Computed values

GGA-PBE run on UO (Fm-3m) finished: E_form = -2.22 eV per atom
G0W0@r2SCAN run on GaF3 (No. 167), using the r²SCAN-relaxed structure finished: theoretical smallest valence-to-conduction band separation at the same k-point = 10.23 eV; vs expt.: band gap = 9.8 eV
r2SCAN0 run on BiTaO4 (No. 52) (remark: of the electrons alone, at long wavelengths) finished: index of refraction = 2.18, refractive index anisotropy (Δn) = 0.0452
GGA-PBE run on TmAu3 (No. 59) finished: volume = 19.7 Å^3/atom; vs expt.: volume = 18.83 Å³/atom (diffraction)
HSE06 hybrid DFT run on rock-salt TaC finished: E_form = -0.70 eV per atom; vs expt.: formation enthalpy = -150.7 kJ/mol (fcc, 298 K)
LAK run on Na2In2GeS6 (No. 9) finished: E_form = -0.98 eV per atom
B3LYP run on NaBaP3O9 (No. 19), using the r²SCAN-relaxed structure finished: theoretical VBM–CBM gap = 7.74 eV
BLYP run on cubic NbC finished: volume = 11.7 Å^3/atom; vs expt.: volume = 11.16 Å³/atom (diffraction)
r2SCAN0 run on Zr2SnC MAX phase finished: bulk elastic modulus = 141 GPa
G0W0@PBE run on rock-salt BaSe (Fm-3m), on the r2SCAN+rVV10 structure finished: theoretical smallest valence-to-conduction band separation at the same k-point = 3.64 eV; vs expt.: smallest direct gap = 3.66 eV (NaCl type, single crystal, 2 K, direct gap at X point)
r2SCAN+D4 run on K2ZnSn2Se6 (No. 130) finished: E_form = -0.85 eV per atom
vdW-DF-cx run on RhGa3 (No. 136) finished: lattice parameter along the a axis = 6.484 Å, c lattice constant = 6.579 Å; vs expt.: a = 6.481, c = 6.527 Å (powder XRD)
HSE06 hybrid DFT run on Cs2CdGe3Se8 (No. 19), structure from r2SCAN with the rVV10 vdW correction finished: theoretical smallest valence-to-conduction band separation at the same k-point = 2.44 eV; vs expt.: band gap = 2.49 eV (orthorhombic)
MS2 run on HfMo2 (Fd-3m) finished: E_form = -0.12 eV per atom; vs expt.: formation enthalpy = -0.06633 eV/atom (powder, high-temperature direct synthesis calorimetry)
GGA-PBEsol run on Ag2In2GeSe6 (No. 9) finished: lattice parameter along the a axis = 12.650 Å, length of lattice vector b = 7.500 Å, c lattice constant = 12.609 Å, lattice angle β = 109.97 deg; vs expt.: a = 12.692, b = 7.492, c = 12.644 Å (on the paper's own axes)
PBE0 run on Na5Al3F14 (No. 128) finished: lattice parameter along the a axis = 7.043 Å, c lattice constant = 10.452 Å; vs expt.: a = 7.019, c = 10.41 Å (chiolite)
r2SCAN meta-GGA run on C15 HoRh2 finished: volume = 17.3 Å^3/atom; vs expt.: volume = 17.06 Å³/atom (diffraction)
PET-OMAD, harmonic, on a structure that the potential relaxed and DFT didn't run on B2 CsBr (remark: without LO-TO splitting) finished: maximum zone-center phonon frequency (no LO-TO splitting) = 67 cm-1; vs expt.: highest zone-centre phonon = 76.39 cm⁻¹ (measured phonon dispersion)
revPBE+D3 run on LuCo3B2 (No. 191) finished: E_form = -0.58 eV per atom
GGA-PBE run on α-KHF2 (remark: the highest polar mode's) finished: zone-center transverse-optic mode frequency ω_TO = 1419 cm-1
GGA-PBEsol run on EuZn2P2 (No. 164) finished: lattice parameter along the a axis = 4.019 Å, c lattice constant = 6.723 Å; vs expt.: a = 4.086, c = 7.006 Å (single crystal, 293 K, single-crystal XRD)
r2SCANh run on Tl2Te (C2/c) finished: lattice parameter along the a axis = 16.043 Å, length of lattice vector b = 9.117 Å, c lattice constant = 31.901 Å, lattice angle β = 99.54 deg
r2SCAN-L run on beta-Ti3Au (No. 223) finished: magnetic moment = 0.00 Bohr magnetons per atom
RPBE run on Sc5Ge3 (No. 193) finished: volume = 20.9 Å^3/atom
vdW-DF-cx run on pyrite CoS2 finished: effective isotropic shear modulus μ = 85.2 GPa, tensile modulus (isotropic) = 211 GPa, orientation-averaged Poisson's ratio = 0.236, second-order elastic constant C11 = 258 GPa, second-order elastic constant C12 = 70.4 GPa, second-order elastic constant C13 = 70.4 GPa
vdW-DF2 run on Be3Mn4Si3O12S (P-43n) (remark: in its own antiferromagnetic order) finished: magnetic moment = 0.00 Bohr magnetons per atom
MS2 run on rock-salt VO finished: P-wave velocity = 7.39 km/s, transverse elastic wave velocity = 4.08 km/s, Debye temperature (Θ_D) = 601 K; vs expt.: Debye temperature = 614 K
B3LYP run on BaSnS2 (No. 14), structure from r2SCAN with the rVV10 vdW correction finished: theoretical smallest valence-to-conduction band separation at the same k-point = 3.03 eV; vs expt.: band gap = 2.4 eV (monoclinic)
BLYP run on cubic Laves phase YAl2 finished: bulk elastic modulus = 71 GPa; vs expt.: bulk modulus = 80 GPa
SCAN run on corundum-type Mg4Ta2O9 (No. 165) finished: lattice parameter along the a axis = 5.135 Å, c lattice constant = 13.973 Å; vs expt.: a = 5.165, c = 14.046 Å (diffraction)
r2SCAN meta-GGA run on Mg7Si4O14(OH)2 (C2) finished: effective isotropic shear modulus μ = 98.2 GPa, tensile modulus (isotropic) = 242 GPa
r2SCANh run on NbF5 (No. 12) finished: lattice parameter along the a axis = 9.596 Å, length of lattice vector b = 14.428 Å, c lattice constant = 5.027 Å, lattice angle β = 97.55 deg; vs expt.: a = 9.486, b = 14.297, c = 4.989 Å (single crystal, 100 K, single-crystal XRD, on the paper's own axes)